First-principles data

| formula | symmetry | case | experiment | theory | remark | result |
|---|---|---|---|---|---|---|
| AlBiS₂ | P2/c, No. 13 | - | - | WC | - | electronic DOS in a window of about ±0.2 eV centered on the Fermi energy 0.101 states/eV per atom |
| Ni3In | P63/mmc | (0001) surface, 6.2 Å film | bulk Ni3In (P63/mmc): band gap = 0 eV (a metal, no gap) | DFT-r2SCAN | - | theoretical band gap 0.00 eV |
| Nb₆FeRu | Pm-3, No. 200 | - | - | OFR2 | - | electronic DOS in a window of about ±0.4 eV centered on the Fermi energy 0.818 states/eV per atom |
| Co₃Si | P6₃/mmc, No. 194 | W-on-Co substitution, 1 out of 18 | - | DFT-HSE06 | - | substitution energy E_sub 0.05 eV |
| chalcopyrite silver aluminum selenide | - | P-on-Se substitution, 1 out of 16 | - | DFT (LDA) | - | net magnetic moment of the simulation cell (spin only) 0.980 Bohr magnetons; highest spin moment of any atom 0.459 Bohr magnetons |
| TaNb₃VN₅ | P3m1, No. 156 | neutral Nb vacancy (site 3 of 3), periodic cell with 40 atoms | - | DFT-PBEsol | - | electronic DOS in a window of about ±0.4 eV centered on the Fermi energy 0.263 states/eV per atom |
| ordered Sc₂Te₁.₅Se₁.₅ | C2, No. 5 | - | - | DFT-r2SCAN | doubtful | average electron effective mass 1.03 m_e |
| Y₂Pt₆P (0001) surface | R-3m, No. 166 | t_film = 17.0 Å | - | DFT-r2SCAN | - | electronic DOS in a window of about ±0.2 eV centered on the Fermi energy 0.293 states/eV per atom |
| AuCuSn₃ | P-1, No. 2 | neutral Sn vacancy (5-fold site), vs. pure elements, 30 atoms/cell | - | DFT-HSE06 | doubtful: it includes the strain energy of another functional's geometry | formation energy 0.24 eV |
| Co₂Pd₃Ni₃ | Cm, No. 8 | Cu-on-Pd substitution (next to 4 Co, 5 Ni and 3 Pd), 1 out of 9 | - | DFT-PBEsol | - | substitution energy E_sub 0.07 eV |
| Hf5NbRu6 | Immm | neutral Ru vacancy (next to 6 Hf and 2 Nb), 24-atom cell | - | r2SCAN+SOC | - | electronic DOS in a window of about ±0.4 eV centered on the Fermi energy 0.306 states/eV per atom |
| TaSiC2 | Cm | Ga substituting for Si (site 1 of 2), 1 in 12 | - | DFT-HSE06 | - | substitution energy E_sub 0.63 eV |